First-principles data

RPBE run on Zr3AlN [Cmcm], (130) surface finished: energy of adsorption of CO (GGA-RPBE) = -2.40 eV
G0W0 with spin-orbit coupling run on chalcopyrite AlAgSe₂ [I4̄2d] finished: calculated E_gap = 2.6 eV; vs measured: band gap 2.7 eV (powder, diffuse reflectance)
r²SCAN+rVV10 run on Bi₄InLa₂ [P4̄m2] finished: total magnetic moment per atom = 0.0 μB/atom
DFT-r2SCAN run on SrRhSi2 [Cmcm], (111) surface finished: workfunction = 3.7 eV